Computed values

Ba2AuGa3Al4 (P-4m2), neutral Al-on-Ga antisite (5-fold site), 30-atom cell; LDA; N(E) within ~0.4 eV of E_F: 0.369 states/eV per atom
cubic MnAu₂Ga (Fm3̄m), (110) slab, film 8.9 angstroms in thickness; LDA; total magnetic moment per atom: 1.04 μB per atom
Ra2SrPtO6 (Fm-3m); PBEsol; atomic volume: 15.8 A^3/atom
orthorhombic In₄AlAsSb₄ (Imm2); HSE06; atomic volume: 32.5 A^3/atom
Cd2SeTe (Pmm2), S substituting for Se (site 2 of 3), 1 in 6; r²SCAN; a-axis lattice constant: 4.489 Å; unit cell dimension b: 4.488 Å; unit-cell parameter c: 18.82 Å; mean distance between the dopant and its 4 nearest neighbours: 2.585 Å; atomic volume change ΔΩ/Ω_0: -1.028 %
monoclinic In₃GaAl₄Sb₈ (Pm); PBEsol (remark: doubtful: the gap is so narrow that the bands may be inverted); direction-averaged hole mass m_h (harmonic mean): 0.076 m0
orthorhombic Zr₂PdSi₂ (Immm), (100) slab, film 7.6 angstroms in thickness; LDA; E_vac − E_F: 3.81 eV
rhombohedral IrCo₃Ni (R3m), (112̄0) slab, film 7.7 angstroms in thickness; r²SCAN; E_vac − E_F: 4.41 eV
1T-tin diselenide (P3̄m1); HSE06; calculated largest energy gap near the Fermi level: 1.306 eV; calculated energy gap between occupied and unoccupied states: 1.306 eV; vs measured: band gap 1.0 eV (1T layered hexagonal (trigonal), optical absorption)
tetragonal Y₄Ag₃Zn (P4/mmm), (110) slab, film 7.5 angstroms in thickness; PBEsol; E_surf: 1.17 J m-2
tetragonal PuGe₃ (P4/mmm), W on the Pu site (W_Pu), on 1 of 8 sublattice sites; PBEsol; a-axis lattice constant: 4.204 Å; unit-cell parameter c: 4.100 Å; atomic volume change ΔΩ/Ω_0: -0.351 %
orthorhombic Ag₂Cu₃Al₈ (Cmmm); r²SCAN; a-axis lattice constant: 8.298 Å; unit cell dimension b: 12.13 Å; unit-cell parameter c: 4.156 Å; ρ_calc: 4.941 g/cm^3; mean nearest-neighbor separation: 2.537 Å; minimum nearest-neighbour distance: 2.513 Å